[SevenNet-l3i5 (machine-learned potential)] SnPbCs2Br6 [P4/mmm], P4/mmm ordered phase, 33% dissimilar pairs: volume per atom = 42.2 A^3/atom
[SevenNet-0+D3(BJ) (machine-learned potential)] AlGaN2 [P3m1], P3m1 ordered phase, 50% dissimilar pairs: volume per atom = 10.9 A^3/atom
[PBE+D3(BJ)] Sn2S3Se [P-6m2]: volume per atom = 22.3 A^3/atom
[GGA-PBE] Mg6CdZnO8 [P4/mmm]: volume per atom = 10.3 A^3/atom
[SevenNet-l3i5 (machine-learned potential)] NaMgSb [P4/nmm], -3.6% biaxial strain in the (001) plane: volume per atom = 26.5 A^3/atom [experiment: unstrained NaMgSb (P4/nmm): volume = 27.57 Å³/atom (diffraction)]
[PET-OMat-S (machine-learned potential)] vacancy-ordered double perovskite SnCs2Cl6: volume per atom = 34.6 A^3/atom [experiment: volume = 30.77 Å³/atom (diffraction)]
[MACE-MPA-0 (machine-learned potential)] zinc-blende CdSe [F-43m], -1% uniaxial strain along [110]: volume per atom = 30.2 A^3/atom [experiment: unstrained CdSe (P63mc): volume = 28.05 Å³/atom (diffraction)]
[PET-OMat-S (machine-learned potential)] Mn2PCl [R-3m] (remark: doubtful: it relaxed to a cell whose proportions differ from the given one's by over 8%): volume per atom = 16.9 A^3/atom
[GGA-PBE] Al4Co3 [C2/m]: volume per atom = 14.2 A^3/atom
[GGA-PBEsol] Sb3Ga3N4As2 [P3m1]: volume per atom = 18.5 A^3/atom
[SevenNet-l3i5 (machine-learned potential)] CrCoF4 [Cmmm]: volume per atom = 12.6 A^3/atom
[LDA] SnMg2SiN4 [I-4]: volume per atom = 11.9 A^3/atom
[GGA-PBE] Ti2AlCuO6 [R3], ε_[1-100] = -2%, uniaxial: volume per atom = 10.0 A^3/atom
[GGA-PBE] Cd2SeTe [R3m]: volume per atom = 32.7 A^3/atom
[GGA-PBE] AlW [Cmmm]: volume per atom = 15.5 A^3/atom
[PET-MAD-S 1.6 (machine-learned potential)] layered CoLiO2: volume per atom = 8.0 A^3/atom [experiment: volume = 8.06 Å³/atom (diffraction)]
[PET-OMAD-S (machine-learned potential)] SiGe [Cm]: volume per atom = 21.2 A^3/atom
[MACE-MPA-0+D3(BJ) (machine-learned potential)] AlGa3O6 [Cm]: volume per atom = 10.5 A^3/atom
[MACE-MPA-0 (machine-learned potential)] rutile-type NiF2: volume per atom = 11.3 A^3/atom [experiment: volume = 11.11 Å³/atom (diffraction)]
[optB86b-vdW] NbTaC2 [P4/mmm]: volume per atom = 11.2 A^3/atom
[CHGNet 0.3.0 (machine-learned potential)] BN [F-43m]: volume per atom = 5.9 A^3/atom [experiment: volume = 5.91 Å³/atom (diffraction)]
[MEAM (force field)] hcp Fe: volume per atom = 11.8 A^3/atom [experiment: Fe (Im-3m): volume = 11.70 Å³/atom (8 K, diffraction)]
[SevenNet-l3i5 (machine-learned potential)] Ti3SrBa2O9 [Cmmm], ε_[100] = +1.2%, uniaxial: volume per atom = 12.9 A^3/atom
[PET-OMAD-S (machine-learned potential)] NiPtTe2 [R3m], (0001) biaxial strain, ε = +1.6%: volume per atom = 21.1 A^3/atom